When K₆NbPSe₈ in R3 is calculated with DFT-r2SCAN, the volume is 32 Å³/atom.
When HfSnO₄ in C2/m is calculated with DFT-PBE, the volume is 14 Å³/atom.
We ran Tersoff (force field) on GeSi₃ in P3m1 (+2.4% biaxial strain in the (0001) plane) and found that its volume is 21 Å³/atom.
When Sr₂RuTaO₆ in P4/mmm is calculated with DFT-r2SCAN, the volume is 13 Å³/atom.
We ran AM05 on BST50 in P4/mmm and found that its volume is 12 Å³/atom.
We ran SevenNet-l3i5 (machine-learned potential) on YAlGa in Cmcm and found that its volume is 21 Å³/atom.
We ran MACE-MPA-0+D3(BJ) (machine-learned potential) on lanthanum gallate in Imma and found that its volume is 12 Å³/atom. Measurements on LaGaO3 (Pnma) find a volume of 11.78 Å³/atom (diffraction).
We ran DFT-PBEsol on Ta₃Nb₃Ge₂ in R32 (-1.5% uniaxial strain along [0001]) and found that its volume is 17 Å³/atom.
We ran DFT-PBEsol on rubidium hexafluoronickelate(IV) in Fm3̄m (+2% biaxial strain in the (001) plane) and found that its volume is 17 Å³/atom. Experiment gives unstrained Rb2NiF6 (Fm-3m) a volume of 16.83 Å³/atom (diffraction).
When wurtzite mercury telluride in P6₃mc is calculated with Stillinger-Weber (force field), the volume is 34 Å³/atom. Measurements on HgTe (F-43m) find a volume of 33.85 Å³/atom (diffraction).
We ran PBE+D3(BJ) on Zn4S3Te in Cm (at 6 GPa) and found that its volume is 20 Å³/atom.
When VPtTe₄ in P2/m (+2% biaxial strain in the (001) plane) is calculated with PBE+D3(BJ), the volume is 25 Å³/atom.
When Cu₂GaAlO₄ in P3̄m1 is calculated with MACE-MPA-0 (machine-learned potential), the volume is 11 Å³/atom.
We ran DFT (LDA) on Sc₂InGaO₆ in R3 (+0.5% biaxial strain in the (0001) plane) and found that its volume is 11 Å³/atom.
When BaMg₂Bi₂ in P3̄m1 is calculated with DFT (LDA), the volume is 33 Å³/atom. In the lab, it shows a volume of 33.63 Å³/atom (diffraction).
When Hf₄CN₂ in Cccm is calculated with PET-OMat-S (machine-learned potential), the volume is 14 Å³/atom.
When CdHg4Te5 in I-4m2 is calculated with PET-OMat-S+D3(BJ) (machine-learned potential), the volume is 35 Å³/atom.
When ZrAgGe in I4/mmm (-0.5% uniaxial strain along [110]) is calculated with PET-MAD-S 1.6 (machine-learned potential), the volume is 18 Å³/atom.
We ran DFT-PBEsol on SrCaMn₂O₅ in Pmmm and found that its volume is 12 Å³/atom.
When SnSi₇ in P3m1 (-1% biaxial strain in the (0001) plane) is calculated with PET-MAD-S 1.6 (machine-learned potential), the volume is 21 Å³/atom.
We ran DFT-PBE on Zr₃Si₂ in P4/mbm and found that its volume is 19 Å³/atom.
When MnCdO2 in P4/mmm is calculated with PET-OMat-S (machine-learned potential) (remark: not the ground state), the volume is 13 Å³/atom.
We ran MACE-MPA-0 (machine-learned potential) on La2MnVO6 in P4/mmm and found that its volume is 12 Å³/atom.
We ran DFT-PBEsol on GaIn₂BN₄ in Pm and found that its volume is 12 Å³/atom.
We ran DFT-PBE on InPb in R-3m and found that its volume is 30 Å³/atom.
We ran PET-MAD-S 1.6 (machine-learned potential) on Cd₅ZnTe₆ in C2/m and found that its volume is 28 Å³/atom.
We ran DFT-PBEsol on TiMoCu in F-43m and found that its volume is 17 Å³/atom.
When Ga2AlP2As in P3m1 is calculated with MS2, the volume is 21 Å³/atom.
When hcp zinc is calculated with vdW-DF-C09, the volume is 13 Å³/atom. In experiments on Zn (P63/mmc), the volume is 15.21 Å³/atom (diffraction).
When Co₃NiSi₈ in C2/m is calculated with GFN1-xTB (tight binding), the volume is 14 Å³/atom.
When GaAl₆BSb₈ in P4̄2m is calculated with DFT-PBE, the volume is 29 Å³/atom.
We ran PET-MAD-S 1.6 (machine-learned potential) on nickel disilicide in Fm3̄m (at 1.5 GPa) and found that its volume is 13 Å³/atom. Experimentally, NiSi2 (Fm-3m) at ambient pressure has a volume of 13.17 Å³/atom (diffraction).